DFT results

Calculations on monoclinic BiKO₂ in C2/c, no. 15 with evGW0 yield a calculated band gap of 3.6 eV.
With DFT-r2SCAN, we obtain for orthorhombic SnMgK₂ in Cmcm, no. 63 (no spin) a calculated band gap of 0.2 eV.
With DFT-r2SCAN, we obtain for triclinic V₃BiSr₄Rb₄O₁₆ in P1̄, no. 2 a calculated band gap of 2.6 eV.
Calculations on tetragonal Ga₅AgTe₈ in P4̄2m, no. 111 with HSE06+D3 yield a calculated band gap of 1.0 eV.
With DFT-HSE06, we obtain for orthorhombic WAlNa₂O₅F in Imma, no. 74 a calculated band gap of 4.0 eV.
In experiments on Sb2O3 (Fd-3m), the optical gap is 4.0 eV (roughly, for indirect transitions, at an unstated temperature, by optical measurements). With DFT-HSE06, we obtain for monoclinic Sb₂O₃ in P2₁/c, no. 14 a calculated band gap of 3.8 eV.
With DFT-r2SCAN, we obtain for hexagonal Mo₆Mg₃Rb₂O₁₆ in P6₃/mmc, no. 194 a calculated band gap of 1.8 eV.
Calculations on double perovskite CaBa₂TeO₆ with G0W0 with spin-orbit coupling yield a calculated band gap of 6.0 eV.
Calculations on trigonal SnCa₅S₆ in P3̄m1, no. 164 with HSE06+D3 yield a calculated band gap of 2.2 eV.
Calculations on monoclinic Sn₂Ga₂Zn₃SiN₈ in Pc, no. 7 with DFT-HSE06 yield a calculated band gap of 2.4 eV.
Calculations on hexagonal Ba₃NaPS₃Br₄ in P6₃, no. 173 with DFT-HSE06 yield a calculated band gap of 3.2 eV.
With DFT-HSE06, we obtain for monoclinic GaMgSiN₃ in P2₁, no. 4 a calculated band gap of 4.8 eV.
With r²SCAN+rVV10, we obtain for monoclinic Rb₂C₁₀Te₃ in P2/m, no. 10 a calculated band gap of 0.0 eV.
Calculations on Tl3Si26 in R3m with r²SCAN+rVV10 yield a calculated band gap of 0.0 eV.
With r²SCAN+rVV10, we obtain for tetragonal Al₂In₂LiAs₃Se₂ in I4̄m2, no. 119 a calculated band gap of 1.4 eV.
With DFT-HSE06, we obtain for Na4TiTeSe3 in P21 a calculated band gap of 2.5 eV.
Calculations on KTi2W5Bi in P4/nmm with r²SCAN+rVV10 yield a calculated band gap of 0.0 eV.
Experimentally, LaOI (P4/nmm) has an optical gap of 4.82 eV (powder, diffuse reflectance edge). With DFT-HSE06, we obtain for tetragonal LaOI in P4/nmm, no. 129 a calculated band gap of 4.7 eV.
Calculations on rhombohedral AlO₂H in R3m, no. 160 with DFT-HSE06 yield a calculated band gap of 7.9 eV.
With DFT-HSE06, we obtain for trigonal Nb₂RhBa₂TlO₉ in P3̄m1, no. 164 a calculated band gap of 2.7 eV.
Calculations on orthorhombic Ca₈Sb₂Te₅ in Cmcm, no. 63 with r²SCAN+rVV10 yield a calculated band gap of 1.3 eV.
Calculations on monoclinic Pt₅HgBa₁₂O₁₈ in C2/m, no. 12 (no spin) with DFT-HSE06 yield a calculated band gap of 1.2 eV.
With r²SCANh, we obtain for tetragonal Al₇In₈Cu₁₆SbS₃₂ in P4̄, no. 81 a calculated band gap of 1.6 eV.
Calculations on trigonal Hf₂GaInSe₆ in P3m1, no. 156 with DFT-HSE06 yield a calculated band gap of 1.1 eV.
Calculations on Bi4Te3Se3 in R3m with HSE06 with spin-orbit coupling yield a calculated band gap of 0.2 eV.
With r²SCAN+rVV10, we obtain for orthorhombic SnMgSe₃ in Fddd, no. 70 a calculated band gap of 0.8 eV.
With GW (G0W0 from r²SCAN), we obtain for ZnMoN2 in P63/mmc (start: r²SCAN) a calculated band gap of 0.8 eV.
With r²SCANh, we obtain for triclinic ReW₇Lu₁₅PbO₄₈ in P1, no. 1 a calculated band gap of 2.6 eV.
With DFT-HSE06, we obtain for Li3Ti7Ir7Cu3Ga3Sb4 in R3 a calculated band gap of 1.3 eV.
Calculations on tetragonal Cu₂TiSi₂ in I4/mmm, no. 139 with DFT-r2SCAN yield a calculated band gap of 0.0 eV.
Calculations on tetragonal NbCsN₂ in I4̄2d, no. 122 with DFT-HSE06 yield a calculated band gap of 2.6 eV.
With DFT-HSE06, we obtain for RbCdF3 in I4/mcm a calculated band gap of 5.3 eV.